According to DFT-LDA, Al2PAs (Pca21) (remark: doubtful: it includes the strain energy of another functional's geometry) has a formation energy of -0.40 eV per atom. At the HSE06 hybrid DFT level, the $\mathrm{Ga_{Zn}}$ defect in Ba$_{3}$Au$_{2}$Zn$_{2}$P$_{4}$ (P$\bar{3}$m1, #164) (1 out of 8) shows a density of states within about 0.4 eV of the Fermi level of 0.169 states/eV per atom. According to r2SCAN meta-GGA, the (11$\bar{2}$0) surface plane of LaPdAuAg (R3m, #160) (4.6 Å slab) has a surface energy of 1.02 J/m². At the HSE06 hybrid DFT level, Al$_{7}$As$_{3}$Sb$_{4}$ (R3m, #160) shows a calculated widest gap near the Fermi level of 1.131 eV and a calculated gap between filled and empty levels of 1.131 eV. At the HSE06 hybrid DFT level, I substituting for S in NbS (P-3m1) (1 in 18) shows a substitution energy of 3.82 eV. At the r²SCAN+D4 level, the (11$\bar{2}$0) surface plane of Ba$_{5}$Sr$_{2}$ (R$\bar{3}$m, #166) (10.2 Å slab) shows a density of states within about 0.2 eV of the Fermi level of 1.268 states/eV per atom. At the GGA-PBEsol level, Au substituting for Ni (site 1 of 3) in Cr3Ni5 (Cmmm) (1 in 20) (remark: doubtful) shows a lattice constant a of 7.007 Å, a lattice constant b of 7.237 Å, a lattice constant c of 3.473 Å, a mean distance from the doped site to its 12 nearest neighbours of 2.576 Å and a change in volume per atom of 2.310 %. According to GGA-PBEsol, ScRhCuSi2 (I-4m2) has a lowest optical phonon at the zone centre (negative if imaginary) of 135.3 cm⁻¹. At the GGA-PBEsol level, the (001) surface plane of MnCu$_{2}$Zn$_{6}$ (C2/m, #12) (11.3 Å slab) (remark: not the ground state) shows a density of states within about 0.2 eV of the Fermi level of 0.466 states/eV per atom and a largest spin moment on one atom of 3.111 μB. At the HISS level, the (010) surface plane of HfAu$_{5}$ (Cmmm, #65) (6.0 Å slab) shows a calculated band gap of 0.00 eV. According to HSE03, the (110) surface plane of Nb$_{2}$Sn$_{3}$ (Cmce, #64) (11.2 Å slab) has a density of states within about 0.2 eV of the Fermi level of 0.434 states/eV per atom. In experiments on PbVO3Cl (Pnma), the band gap is 2.25 eV (powder, diffuse reflectance). According to r²SCAN+rVV10, PbVO$_{3}$Cl (Pnma, #62) has a calculated smallest direct gap of 2.388 eV.